First-principles data

Crystal	Space group	System	Theory	Remark	V/N [Å³/atom]	experiment
TaCrIr$_{10}$	C2/m	-	r2SCAN+rVV10	-	14.2	-
GaAlNP	Pmc2$_{1}$	at 3 GPa	DFT-r2SCAN	-	14.8	-
Ni$_{3}$Sn$_{2}$Pb	R32	-	N12	-	17.2	-
MgAs$_{2}$O$_{6}$	C2/m	-	DFT-PBEsol	-	12.5	-
ZrAgGa2	P4/mmm	-	SevenNet-l3i5 (machine-learned potential)	-	18.0	-
SrCoF$_{6}$	R$\bar{3}$m	[1$\bar{1}$00] axis strained uniaxially by +0.75%	DFT-PBEsol	doubtful	12.1	-
MoN2	Fd-3m	-	DFT-HSE06	-	24.9	-
RuB$_{2}$	Pmmn	-0.5% isotropic strain within the (100) plane	DFT-r2SCAN	-	8.9	unstrained RuB2 (Pmmn): volume 8.97 Å³/atom (diffraction)
Cd$_{6}$Se$_{2}$Te$_{3}$S	C2	-	rev-vdW-DF2	-	26.0	-
MgTl$_{2}$SiTe$_{4}$	I$\bar{4}$2m	[100] axis strained uniaxially by -1.5%	DFT-HSE06	-	32.1	-
PbCl4	I-42m	at 1.5 GPa	HSE06+D3	-	29.0	PbCl4 (C2/c) at ambient pressure: volume 30.40 Å³/atom (150 K, diffraction)
In$_{4}$NAs$_{3}$	Amm2	-1.5% isotropic strain within the (001) plane	MACE-MPA-0 (machine-learned potential)	-	25.3	-
NbCoPtSi$_{2}$	I$\bar{4}$m2	-	DFT-HSE06	-	13.8	-
Mg$_{4}$RhPd$_{2}$Au	R$\bar{3}$m	[0001] axis strained uniaxially by +1%	DFT-PBEsol	-	15.7	-
HfTa$_{2}$O$_{4}$	I4$_{1}$/amd	-	DFT-PBEsol	-	10.9	-
Cu2Si	Cmcm	-	DFT-PBEsol	-	11.8	-
TaV3Pt4Al4	P-43m	-	HISS	-	16.9	-
epsilon-InSe	-	-	vdW-DF2	-	33.8	-
ScAg$_{4}$	I4/m	-	DFT-r2SCAN	-	17.7	volume 17.58 Å³/atom (diffraction)
ZnPb$_{4}$Se$_{2}$Te$_{3}$	I$\bar{4}$m2	-	MACE-MPA-0 (machine-learned potential)	-	41.2	-
Ga3Sb3Te4Se2	P-1	-	PET-OMAD-S (machine-learned potential)	-	26.6	-
Ti$_{6}$LiZn$_{2}$Sn$_{3}$	C2/m	-	DFT-r2SCAN	-	17.2	-
BiPO$_{4}$	Cmcm	at 8 GPa	PET-OMAD-S (machine-learned potential)	-	12.4	BiPO4 (P21/m) at ambient pressure: volume 13.44 Å³/atom (diffraction)
HfSi$_{2}$GeS$_{8}$	Cmm2	-	DFT (LDA)	-	18.5	-
Hf$_{2}$N$_{2}$S	P$\bar{3}$m1	at 4 GPa	OFR2	-	13.7	-
CsMg4PAs2	P4/mmm	-	vdW-DF-cx	-	26.1	-
La$_{2}$InFeO$_{6}$	R$\bar{3}$	-	DFT-PBEsol	not the ground state	13.0	-
Be$_{3}$ZnSe$_{4}$	P$\bar{4}$3m	at 12 GPa	PET-OMAD-S (machine-learned potential)	-	16.0	-
PNO$_{2}$F$_{6}$	C2/m	-	r2SCAN+D3(BJ)	doubtful: two programs disagree under rVV10	11.7	-
TiPtCu$_{4}$	F$\bar{4}$3m	-	r2SCAN+rVV10	-	12.6	-
V$_{2}$MoFe	Fm$\bar{3}$m	-	DFT-PBEsol	-	12.6	-
SnTeS$_{4}$	C2/m	-	rVV10	-	24.4	-